* Ga$_{2}$InP$_{3}$ (P3m1, No. 156), (0001) biaxial strain, ε = -1.5%: GW (G0W0 from PBE) calculated lowest direct bandgap 1.748 eV
* In$_{3}$AlP$_{2}$As$_{2}$ (Cm, No. 8): HSE06@PBE calculated lowest direct bandgap 1.321 eV
* Ge3SSeTe (P3m1): HSE06@PBE calculated lowest direct bandgap 0.397 eV
* trigonal tellurium, uniaxial strain ∥ [11$\bar{2}$0]: +2%: PBE+D3 calculated lowest direct bandgap 0.196 eV [experiment: Te (P3121): band gap 0.34 eV (at 10 K, by optical absorption, on a single crystal)]